Ba$_2$CaUO$_6$ [#14]; LDA; mean atomic volume: 15.5 Å^3/atom
YAuO [#129]; r²SCAN; mean atomic volume: 17.8 Å^3/atom
CaLa$_2$As$_2$ [#127]; r²SCAN+D3(BJ); mean atomic volume: 27.4 Å^3/atom
K2NiF4-type strontium orthostannate [#139]; rigid-ion Morse (force field); mean atomic volume: 15.0 Å^3/atom
ScPtSn [#186]; MACE-MPA-0 (machine-learned potential); mean atomic volume: 21.0 Å^3/atom [experiment: ScPtSn (P-62c): volume 19.13 Å³/atom (diffraction)]
Y$_2$ScAu$_2$ [#127]; PBEsol; mean atomic volume: 23.2 Å^3/atom
Zn2Y3InGe2N8 [C2]; r²SCAN; mean atomic volume: 14.4 Å^3/atom
CdZn2HgTe4 [I-4]; HSEsol; mean atomic volume: 30.8 Å^3/atom
Sc2PtPd [Fm-3m]; SevenNet-l3i5 (machine-learned potential); mean atomic volume: 18.1 Å^3/atom
double perovskite CaHe$_2$ZrF$_6$; r²SCAN+D3(BJ)-ATM; mean atomic volume: 15.5 Å^3/atom
Ba$_2$In$_2$O$_5$ (barium indate) [#12]; r²SCAN+D3(BJ)-ATM; mean atomic volume: 17.0 Å^3/atom [experiment: Ba2In2O5 (Ima2): volume 16.97 Å³/atom (diffraction)]
Ga3Al2N2Sb2P [Cm]; PET-OMat-S (machine-learned potential); mean atomic volume: 19.1 Å^3/atom
AlBGaIn3P6 [Cm]; r²SCAN; mean atomic volume: 21.2 Å^3/atom
Ba$_2$ZnSb$_2$ [#36]; r²SCAN; mean atomic volume: 36.7 Å^3/atom [experiment: Ba2ZnSb2 (Ibam): volume 35.37 Å³/atom (200 K, diffraction)]
BaSrZnP2 [Cmc2_1, no. 36]; r²SCAN; mean atomic volume: 27.0 Å^3/atom
BaAl$_4$O$_7$ [#176]; HISS; mean atomic volume: 11.4 Å^3/atom
Mg$_2$Hg$_4$S$_2$Te$_3$Se [#1]; PBEsol; mean atomic volume: 29.5 Å^3/atom
BaPt$_2$GeBi [#11]; PBEsol; mean atomic volume: 22.9 Å^3/atom
Nb$_3$W$_3$PtAl [#146]; r²SCAN; mean atomic volume: 16.4 Å^3/atom
InGa$_3$TeSe$_2$S [#6]; rev-vdW-DF2; mean atomic volume: 27.2 Å^3/atom
Hf$_2$Ta$_2$GaSi [#5]; PET-OMat-S (machine-learned potential); mean atomic volume: 17.8 Å^3/atom
Zn$_2$PBr [#122]; PBEsol; mean atomic volume: 22.9 Å^3/atom
WRu$_4$ [#87]; PET-OMat-S (machine-learned potential); mean atomic volume: 14.3 Å^3/atom
Cu$_2$ZnI$_4$ [#121]; PET-MAD-S 1.6 (machine-learned potential); mean atomic volume: 31.0 Å^3/atom
Cs$_2$PoI$_6$ [#225]; BLYP+D3(BJ); mean atomic volume: 45.7 Å^3/atom [experiment: volume 45.52 Å³/atom (diffraction)]
Sr$_3$LaNi$_8$ [#160]; SevenNet-0 (machine-learned potential); mean atomic volume: 16.8 Å^3/atom
W$_4$Se$_2$STe$_5$ [#8]; rev-vdW-DF2; mean atomic volume: 23.5 Å^3/atom
NiPS [#29]; PBEsol; mean atomic volume: 13.6 Å^3/atom [experiment: NiPS (P213): volume 14.16 Å³/atom (diffraction)]
TiNb [#129]; r²SCAN; mean atomic volume: 17.6 Å^3/atom
SrAgGa6 [P4/mmm]; PET-OMAD-S (machine-learned potential); mean atomic volume: 19.9 Å^3/atom
In$_5$N$_4$P [#160]; PET-OMAD-S (machine-learned potential); mean atomic volume: 17.2 Å^3/atom
Cd$_2$AgInS$_4$ [#8]; HSE06; mean atomic volume: 25.2 Å^3/atom